DFT results

ZrSiO₄ (zirconium(IV) silicate) (space group P6₃mc) by MACE-MPA-0 (machine-learned potential) => energy of formation -3.06 eV/atom; vs lab value: ZrSiO4 (phase not stated): formation enthalpy -2023.8 kJ/mol, or -3.4959 eV/atom (298 K)
AgBiW₂O₈ (silver bismuth tungstate) (space group P-1) by PET-MAD-S 1.6+D3(BJ) (machine-learned potential) => bulk modulus 81 GPa
strontium gold germanide Sr₂Au₃Ge (space group R-3m), -0.75% biaxial strain in the (0001) plane by PBEsol (remark: without LO-TO splitting) => top optical phonon 163 cm-1
NiAs-type magnesium selenide, +0.75% biaxial strain in the (0001) plane by PBEsol (remark: without LO-TO splitting) => top optical phonon 368 cm-1
1T-vanadium(IV) telluride, -1.5% biaxial strain in the (0001) plane by LDA (remark: doubtful) => energy relative to the unstrained cell 3.904 meV/atom, mean in-plane stress, positive in tension -1.438 GPa
GeInN₂Nb₄ (space group P-6m2) by LDA => density of states within about 0.2 eV of the Fermi level 0.476 states/eV per atom
hafnium germanide Hf₂Ge (space group I4/mcm), +1% uniaxial strain along [110], other dimensions held by HSE06 => density of states within about 0.2 eV of the Fermi level 0.340 states/eV per atom, energy relative to the unstrained cell 1.441 meV/atom, uniaxial stress, positive in tension 2.487 GPa
tetragonal tungstia (space group P4/ncc), -1% biaxial strain in the (001) plane by HISS => highest zone-centre vibration of the computed cell 1149 cm⁻¹, energy relative to the unstrained cell 0.978 meV/atom, mean in-plane stress, positive in tension -1.421 GPa
ZnMoO₄ (zinc molybdenum oxide) (space group P2₁/c) by PBEsol => long-wavelength refractive index (mean over directions) 1.556
titanium nickel carbide TiNiC (space group P-62m) by SevenNet-l3i5 (machine-learned potential) => energy of formation -0.34 eV/atom
Ni3In (space group P63/mmc), -2.4% uniaxial strain along [1-100] by r²SCAN+rVV10 => density of states within about 0.2 eV of the Fermi level 0.849 states/eV per atom, spin polarisation near the Fermi level -61.18 %, largest spin moment on one atom 0.346 μB, energy relative to the unstrained cell 4.139 meV/atom, uniaxial stress, positive in tension -4.456 GPa
GaAl4Sb5 (space group Cm) by PBEsol (remark: without LO-TO splitting) => top optical phonon 318 cm-1
Na₂O₆SnTe (space group R-3) by CAM-B3LYP+SOC => bulk modulus 165 GPa
C₃Si₂Zr (space group Imm2) by PBE0-1/3 => calculated smallest direct gap 2.317 eV
scandium gallium aluminum nitride ScGa₂AlN₄ (space group R-3m) by HSE12 => calculated smallest direct gap 3.929 eV
barium magnesium oxide BaMg₄O₅ (space group C2/m) by PBEsol (remark: without LO-TO splitting) => top optical phonon 641 cm-1
PbSnSSe (space group R3m), +2.4% biaxial strain in the (0001) plane by HSE06 (remark: doubtful: the cells may differ in a second way, such as a distortion that only some of them made, so their differences needn't come from the stated change) => calculated band gap 0.25 eV
10H-carborundum (space group P3m1), -0.5% uniaxial strain along [0001] by r2SCAN (remark: without LO-TO splitting) => top optical phonon 973 cm-1; vs lab value: unstrained SiC (3-layer polytype, F-43m): highest zone-centre phonon 795 cm⁻¹ (Raman)
VSn intermetallic (space group P2₁3) by PET-OMAD-S (machine-learned potential) => energy relative to the P6/mmm structure 124.5 meV/atom
S₅SeSr₆ (space group C2/m), +2.25% biaxial strain in the (001) plane by HSE06 => longest distance from Se to its first shell of neighbours 3.118 Å, strain normal to the (001) plane -1.708 %
AgCuZnSiTe4 (space group I-4) by r²SCAN+D4 => energy of formation -0.20 eV/atom
LaScNi2Sn2 (space group P-3m1) by MACE-MPA-0 (machine-learned potential) => bulk modulus 84 GPa
alpha-PbO2-type tin(IV) oxide (space group Pbcn) by CHGNet 0.3.0 (machine-learned potential) => volume 12.4 Å³/atom; vs lab value: SnO2 (P42/mnm): volume 11.92 Å³/atom (diffraction)
NbPd₂Sn intermetallic (space group Fm-3m) by r2SCAN => density of states within about 0.2 eV of the Fermi level 0.601 states/eV per atom, mean Fermi velocity 4.174 10⁵ m/s
BaGa₃Mg intermetallic (space group I4mm) by PBEsol => volume 23.4 Å³/atom
hafnium nickel silicide HfNi₂Si₂ (space group I4/mmm), -1% uniaxial strain along [001] by r2SCAN => resistivity times mean free path, ρλ (along c) 7.160 10⁻¹⁶ Ω m², energy relative to the unstrained cell 0.639 meV/atom, uniaxial stress, positive in tension -1.705 GPa
SSiTe (space group R-3m), -1.5% biaxial strain in the (0001) plane by r²SCAN+D3(BJ) => density of states within about 0.2 eV of the Fermi level 0.309 states/eV per atom, energy relative to the unstrained cell 5.924 meV/atom, mean in-plane stress, positive in tension -2.764 GPa
VF₅ (vanadium(V) fluoride) (space group Cc) by rVV10 => calculated band gap 3.19 eV
Ge₂O₈SiSn (space group Imm2) by r2SCAN => hole mass (harmonic mean over directions) 1.345 m_e
scandium selenide Sc₂Se (space group P6₃mc) by LDA => energy of formation -1.07 eV/atom
lanthanum lutetium oxide La₄Lu₂O₉ (space group P3m1) by PBEsol (remark: doubtful) => hole mass (harmonic mean over directions) 5.346 m_e
GeKSb (space group P3m1) by r2SCAN => energy of formation -0.33 eV/atom